## PtMo₂Se₄Te₂ (No. 187)
DFT (LDA) results
electronic density of states near the Fermi level (within about 0.2 eV): 0.253 states/eV per atom

## W₂Mo₂CrC₅ (No. 38), (001) biaxial strain, ε = -4.5%
r2SCAN-L results
electronic density of states near the Fermi level (within about 0.2 eV): 0.196 states/eV per atom

## Ti₂AlO (No. 194)
HISS results
electronic density of states near the Fermi level (within about 0.2 eV): 0.447 states/eV per atom

## rock-salt TaC (No. 225), (111) in-plane biaxial strain of -3.6%, no out-of-plane cell relaxation
LAK results
electronic density of states near the Fermi level (within about 0.2 eV): 0.270 states/eV per atom
average Fermi velocity: 10.90 10⁵ m/s
E_strain: 80.24 meV/atom
mean in-plane stress (negative in compression): -33.83 GPa

## In₂AlPSb₂ (No. 22)
DFT-PBEsol results
electronic density of states near the Fermi level (within about 0.2 eV): 0.413 states/eV per atom

## Lu₂CS (No. 166)
DFT-r2SCAN results
electronic density of states near the Fermi level (within about 0.2 eV): 0.028 states/eV per atom

## Cr₂AuN (No. 59)
DFT-HSE06 results
remark: not the ground state; doubtful
electronic density of states near the Fermi level (within about 0.2 eV): 0.598 states/eV per atom

## Hf2W7 (P-3m1), -1% biaxial strain in the (0001) plane
DFT-PBEsol results
electronic density of states near the Fermi level (within about 0.2 eV): 0.629 states/eV per atom
E_strain: 4.221 meV/atom
mean in-plane stress (negative in compression): -4.021 GPa

## Nb₆CuAsP (No. 174)
optB88-vdW results
electronic density of states near the Fermi level (within about 0.2 eV): 0.897 states/eV per atom

## TaNbC₂ (No. 164)
AM05 results
remark: doubtful
electronic density of states near the Fermi level (within about 0.2 eV): 0.501 states/eV per atom

## YSi₂ (No. 141), fixed USi₂ cell
DFT-PBEsol results
electronic density of states near the Fermi level (within about 0.2 eV): 0.427 states/eV per atom

## Sc₆ZnSe₂ (No. 189), fixed Sc₆ZnTe₂ cell
OFR2 results
electronic density of states near the Fermi level (within about 0.2 eV): 1.321 states/eV per atom

## Heusler NbCo₂Al
TM results
electronic density of states near the Fermi level (within about 0.2 eV): 0.243 states/eV per atom
average Fermi velocity: 3.945 10⁵ m/s
spin polarization ratio near the Fermi energy: 99.57 %
largest atomic spin magnetic moment: 1.062 μ_B
experiment: ordered moment = 0.67 μB (for Co)

## Co₂NiGeSi₂ (No. 123)
DFT (LDA) results
electronic density of states near the Fermi level (within about 0.2 eV): 0.701 states/eV per atom
spin polarization ratio near the Fermi energy: -16.05 %
largest atomic spin magnetic moment: 0.234 μ_B

## Sr₂TaO₄ (No. 139)
DFT-PBEsol results
electronic density of states near the Fermi level (within about 0.2 eV): 0.347 states/eV per atom
G_H: 61.83 GPa
Young's modulus (Voigt–Reuss–Hill average): 162.2 GPa
elastic stiffness constant C11: 286.6 GPa
elastic stiffness constant C12: 50.67 GPa
elastic stiffness constant C13: 92.06 GPa

## NbSn₂S₂Se₄ (No. 156)
rev-vdW-DF2 results
electronic density of states near the Fermi level (within about 0.2 eV): 0.481 states/eV per atom